DFT results

## HgBe3S3Se (P3m1)
HSE06 results
theoretical E_g (direct): 2.179 eV

## ordered In1.5Ga0.5O3 (R3), (0001) biaxial strain, ε = -0.8%
SCAN results
theoretical E_g (direct): 2.111 eV

## ordered Ba0.5Sr0.5TiO3 (P4/mmm), ε_[100] = -2.4%, uniaxial
HSE06 results
theoretical E_g (direct): 3.229 eV
measured: Ba0.5Sr0.5TiO3 (alloy, Pm-3m): smallest direct gap 3.96 eV (film, optical transmittance)

## 1T-SnSe2 (P-3m1), +2% uniaxial strain along [1-100]
GW (G0W0 from PBE) results
theoretical E_g (direct): 1.101 eV
measured: unstrained SnSe2 (CdI2 type, P-3m1): smallest direct gap 1.62 eV (single crystal, 300 K, forbidden direct transitions, optical absorption edge)